First-principles data

Ca2CoSiO6 in P21/c
functional: r2SCAN+U
calculated electronic band gap: 1.01 eV

Cs5I4Br in Amm2
functional: r2SCAN+rVV10
calculated electronic band gap: 3.92 eV

BaCaO2 in P63/mmc
functional: HSEsol
calculated electronic band gap: 4.21 eV

GeAsH in P213
functional: r2SCAN+rVV10
calculated electronic band gap: 2.00 eV

Ag3BiS3 in R3c
functional: HSE06
calculated electronic band gap: 1.50 eV

TlLuZnTe3 in Cmcm
functional: r2SCAN+rVV10
calculated electronic band gap: 1.53 eV

Hf3Zr3N8 in R3
functional: HSE06
calculated electronic band gap: 1.73 eV

TiSnO3 in Pnma
functional: PBE
calculated electronic band gap: 1.17 eV
observed: TiSnO3 (R-3): band gap = 1.82 eV (powder, diffuse reflectance)

lanthanum pentaphosphide in P21/m
functional: HSE06
calculated electronic band gap: 0.44 eV

K2Al2Si3O10·2H2O in Fdd2
functional: DD-r2SCANH
calculated electronic band gap: 9.68 eV

Lu2Ti2O5Se2 in I4/mmm
functional: HSE06
calculated electronic band gap: 1.25 eV

Li5CSe2 in C2/m
functional: r²SCAN
calculated electronic band gap: 3.14 eV

Na5Ag2Cl7 in I4/mmm
functional: HSE06
calculated electronic band gap: 3.41 eV

dinickel silicide in P-62m
functional: PBE
calculated electronic band gap: 0.00 eV
observed: Ni2Si (Pnma): band gap = 0 eV (metallic, no gap)

NaLaHf2O6 in R3
functional: DD-r2SCANH with spin-orbit coupling
calculated electronic band gap: 6.68 eV

Ta2Co5Ir in P4/mmm
functional: r²SCAN
calculated electronic band gap: 0.00 eV

Au3NbTe4 in P-43m
functional: HSE06
calculated electronic band gap: 1.57 eV

cadmium cyanamide in R-3m
functional: an optimally tuned hybrid with spin-orbit coupling
calculated electronic band gap: 4.37 eV

alpha-aluminum phosphate
functional: r²SCAN
calculated electronic band gap: 6.54 eV
observed: AlPO4 (phase not stated): optical gap = 8.1 eV

Ra4Ba2Au3As3 in P-3m1
functional: HSE06
calculated electronic band gap: 0.97 eV

Ir2TeI4 in P-1
functional: HSE06
calculated electronic band gap: 1.86 eV

chromium(III) fluoride in Fddd
functional: r2SCAN+rVV10
calculated electronic band gap: 3.15 eV

BaBiO2Cl in P4/mmm
functional: HSE06
calculated electronic band gap: 2.21 eV
observed: BaBiO2Cl (Cmcm): band gap = 3.71 eV (powder, UV-vis diffuse reflectance)

Na11Mn2I4Cl11 in I-4m2
functional: r2SCAN+U+rVV10
calculated electronic band gap: 3.07 eV